ZnO (F-43m), +1.5% biaxial strain in the (001) plane by SCAN → cell volume per atom 11.9 Å³/atom; vs experimental value: unstrained ZnO (P63mc): volume 11.80 Å³/atom (diffraction)
TiSiC2 (R3m), +2% biaxial strain in the (0001) plane by WC → cell volume per atom 12.0 Å³/atom
InI (Cmcm), at 4 GPa by PET-OMAD-S (machine-learned potential) → cell volume per atom 30.0 Å³/atom; vs experimental value: InI (Cmcm) at ambient pressure: volume 37.20 Å³/atom (diffraction)
zinc-blende CdSe by PET-OMAD-S (machine-learned potential) → cell volume per atom 28.1 Å³/atom; vs experimental value: CdSe (P63mc): volume 28.05 Å³/atom (diffraction)
rock-salt MgS, at 15 GPa by r²SCAN+D3(BJ) → cell volume per atom 15.0 Å³/atom; vs experimental value: MgS (Fm-3m) at ambient pressure: volume 17.61 Å³/atom (diffraction)
orthorhombic AgCuO (Cmme) by PET-OMAD-S (machine-learned potential) → cell volume per atom 14.8 Å³/atom
rock-salt NaBr (Fm3̄m) by PET-OMAD-S (machine-learned potential) → cell volume per atom 26.1 Å³/atom; vs experimental value: volume 26.65 Å³/atom (305 K, diffraction)
CuPt-ordered AlInP₂ (R3m) by PBE+D3(BJ) → cell volume per atom 22.7 Å³/atom
fluorite-type SrCl₂ (Fm3̄m), at 1.5 GPa by revPBE+D3 → cell volume per atom 28.5 Å³/atom; vs experimental value: SrCl2 (Fm-3m) at ambient pressure: volume 28.23 Å³/atom (diffraction)
half-Heusler AlLiSi, at 10 GPa by LDA → cell volume per atom 14.8 Å³/atom; vs experimental value: AlLiSi (F-43m) at ambient pressure: volume 17.38 Å³/atom (diffraction)
trigonal Al₂LaGe₂ (P3̄m1), -2% uniaxial strain along [0001] by PBE → cell volume per atom 22.9 Å³/atom; vs experimental value: unstrained Al2LaGe2 (P-3m1): volume 22.43 Å³/atom (diffraction)
tetragonal SnMg₄Si (P4/mmm) by PBE → cell volume per atom 23.7 Å³/atom